Calculated properties

compound, space group, system, expt., method, remark, result
SnSi7C8, Pm, -1.5% biaxial strain in the (001) plane, -, GFN1-xTB (tight binding), -, mh* (harmonic average over directions) 1.160 mₑ; total energy per atom referenced to zero strain 7.849 meV per atom; avg. in-plane stress (+ = tension) -7.463 GPa
InGaAsSb, "Pmm2, #25", (001)-plane biaxial strain: -2.4%, -, PBE, -, maximum first-shell bond length around gallium 2.656 angstrom; lattice strain Δd/d0 of the (001) planes 2.222 %
NaCuNb2O6 (sodium copper niobium oxide), "R3, #146", -, -, AM05, doubtful, mh* (harmonic average over directions) 3.637 mₑ
ordered Sn1.5Ge1.5N4, "Imm2, #44", -, -, PBE, -, crystal density 6.786 g/cc; mean nearest-neighbour distance 2.018 angstrom; a 6.168 angstrom; cell parameter along the b axis 6.229 angstrom; unit-cell parameter c 8.740 angstrom; avg. 1NN shell distance (Sn site) 2.142 angstrom
tungstenite (tungsten(IV) sulfide), "P63/mmc, #194", -, "highest zone-centre phonon 438 cm⁻¹ (at 300 K, by infrared reflectance, on a pressed pellet)", r2SCAN+rVV10, without LO-TO splitting, highest-frequency Γ mode without LO–TO splitting 441 cm⁻¹
In5S5Cl, P21/m, +1.5% biaxial strain in the (001) plane, -, PET-MAD-S 1.6 (machine-learned potential), -, total energy per atom referenced to zero strain 2.094 meV per atom; avg. in-plane stress (+ = tension) 0.900 GPa
W2Mo, Fmmm, -, -, r²SCAN, -, volume per atom 15.9 A^3/atom
ZrSn3S8 (zirconium tin sulfide), "R-3m, #166", -, -, PBE, doubtful, ε∞ (isotropic average) 8.372; static refractive index n(0) averaged over directions 2.893
SnHfSi2O8, "Imm2, #44", -, -, PBEsol, -, mh* (harmonic average over directions) 1.572 mₑ
AuCuSn2 intermetallic, "P-31m, #162", -, -, r2SCAN+D3(BJ), -, volume per atom 20.6 A^3/atom
InGaAlAs3 (indium gallium aluminum arsenide), "P3m1, #156", -, -, PW91, -, volume per atom 25.5 A^3/atom
D022-TiGa3, I4/mmm, -, -, PBEsol, -, ΔEf -0.44 eV/atom
ScB3O6, "C2, #5", -, -, PBEsol, doubtful: it includes the strain energy of another functional's geometry, ΔEf -2.74 eV/atom
CoNiGeSi, Pmn21, on the lattice of PdNiGeSi, -, LDA, -, mean nearest-neighbour distance 2.337 angstrom; average nearest-neighbor distance at the 10-coordinate Co site 2.591 angstrom
Mn5O8 (manganese oxide), "C2/m, #12", (001)-plane biaxial strain: -1%, "Mn5O8 (C2/m): a = 10.372, b = 5.733, c = 4.86 Å (298 K, neutron powder diffraction, on the paper's own axes); unstrained Mn5O8 (monoclinic, C2/m): density 4.85 g/cm³ (293 K)", PBEsol, doubtful: this method may have relaxed the cell to another structure than the given one, a 9.470 angstrom; cell parameter along the b axis 5.602 angstrom; unit-cell parameter c 4.887 angstrom; crystal density 5.216 g/cc; mean nearest-neighbour distance 1.883 angstrom; distance from manganese to the closest atom in its first coordination shell 1.854 angstrom
BaS, F-43m, -, BaS (Fm-3m): formation enthalpy -110 kcal/mol (298 K), PBEsol, -, ΔEf -1.86 eV/atom